Simulation summary

formula	space group	system	method	remark	result	lab value
ZrO2	P42/nmc	-	rigid-ion Morse (force field)	doubtful	ΔE relative to Pca21 17.92 meV atom⁻¹	-
1T-SnSe$_{2}$	-	-	DFT-PBEsol	-	crystal density 5.943 g/cm3; ⟨d$_{NN}$⟩ 2.714 Å; lattice parameter along the a axis 3.814 Å; c-axis lattice parameter 6.134 Å; average of the 6 shortest interatomic distances from the Sn site 2.714 Å	density = 6.01 g/cm³ (trigonal), a = 3.81, c = 6.14 Å (single crystal)
beta-tetrathiafulvalene (C$_{6}$H$_{4}$S$_{4}$)	-	under 1 GPa pressure	PBEsol+D3(BJ)	-	hole effective mass (harmonic mean over directions) 2.123 m_0	-
KInI$_{3}$	R3, #146	-	evGW0@r2SCAN	-	theoretical smallest direct gap 2.687 eV	-
orthorhombic AgCNS	Pnnm	+2% uniaxial strain along [001]	DFT-r2SCAN	-	average volume per atom 20.2 Å³/atom	unstrained AgCNS (Pnnm): volume = 20.16 Å³/atom (diffraction)
As$_{2}$Se$_{3}$	-	2D sheet, strained -1.2% along both in-plane axes	rev-vdW-DF2	-	valence band maximum below the vacuum level 5.14 eV	-
cubic NaTaO3	Pm-3m	-	DFT-r2SCAN	doubtful	hole effective mass (harmonic mean over directions) 1.589 m_0	-
CsAs4N3O6	P6/mmm	-	rev-vdW-DF2	-	E$_{f}$ -1.03 eV atom⁻¹	-
corundum-type In$_{2}$O$_{3}$	R$\bar{3}$c, #167	[0001], [1$\bar{1}$00] shear strain component = +1.5%	DFT-PBEsol	-	elastic strain energy 0.543 meV atom⁻¹; shear component of the stress tensor 0.909 GPa	-
Mo$_{4}$SSe$_{3}$Te$_{4}$	Cm, #8	[010], [100] shear strain component = +1.2%	revTPSS	-	hole effective mass (harmonic mean over directions) 1.707 m_0	-
Cr$_{2}$In$_{2}$C	P6$_{3}$/mmc, #194	-	DFT-r2SCAN	-	total magnetic moment per atom 0.47 μB per atom	-
CuS	P6$_{3}$/mmc, #194	-	TM	-	E$_{f}$ -0.09 eV atom⁻¹	CuS (hexagonal, P63/mmc): formation enthalpy = -53 kJ/mol
V4InC2As	P-6m2	-	DFT-r2SCAN	-	theoretical bandgap energy 0.00 eV	-
Rb3TaSeTe3	R3m	-	PET-OMat-S (machine-learned potential)	-	E$_{f}$ -0.88 eV atom⁻¹	-
Zr$_{2}$MoSi$_{2}$	C2/m, #12	-	DFT-r2SCAN	-	theoretical bandgap energy 0.00 eV	-
C$_{2}$HgN$_{2}$Te$_{2}$	Cmce, #64	-	r2SCAN+D3(BJ)	-	average volume per atom 24.4 Å³/atom	-
TiNb$_{15}$	Pm$\bar{3}$m, #221	+2.4% biaxial strain in (110), no Poisson relaxation	r2SCAN+D3(BJ)-ATM	-	D(E) averaged from about 0.4 eV below to about 0.4 eV above E$_{F}$ 1.456 states/eV per atom; elastic strain energy 23.14 meV atom⁻¹; mean biaxial stress (tension positive) 8.047 GPa	-
Sr$_{3}$Tl	P4/mmm, #123	lattice parameters set to Sr$_{3}$Al values	HSE12s	-	polycrystalline shear modulus in the Voigt-Reuss-Hill approximation 11.49 GPa; Young's modulus E in the Hill approximation 29.04 GPa; elastic tensor component C$_{11}$ 34.54 GPa; elastic tensor component C$_{12}$ 12.37 GPa; elastic tensor component C$_{13}$ 15.80 GPa; elastic tensor component C$_{33}$ 27.23 GPa	-
PtZrSe3Te	Pm	-	DFT-HSE06	doubtful: it includes the strain energy of another functional's geometry	E$_{f}$ -0.89 eV atom⁻¹	-
V$_{2}$IrCo	R$\bar{3}$m, #166	-	OFR2	not the ground state; doubtful	total magnetic moment per atom 0.00 μB per atom	-
Co5Ag3	Pmm2	-	AM05	-	D(E) averaged from about 0.2 eV below to about 0.2 eV above E$_{F}$ 1.216 states/eV per atom; spin polarization P close to the Fermi level -72.96 %; highest spin moment of any atom 1.732 μB	-
U3Si2C2	I4/mmm	-	DFT-HSE06	doubtful: it relaxed to a cell whose proportions differ from the given one's by over 8%	D(E) averaged from about 0.2 eV below to about 0.2 eV above E$_{F}$ 0.434 states/eV per atom; spin polarization P close to the Fermi level 0.73 %; highest spin moment of any atom 2.154 μB	-
Pt$_{2}$PdSe$_{6}$	P$\bar{3}$1c, #163	-	OFR2	doubtful: it includes the strain energy of another functional's geometry	E$_{f}$ -0.40 eV atom⁻¹	-
TiPt$_{2}$Al$_{5}$	I4/mmm, #139	uniaxial strain ∥ [100]: +2.4%	DFT-r2SCAN	-	average volume per atom 15.3 Å³/atom	-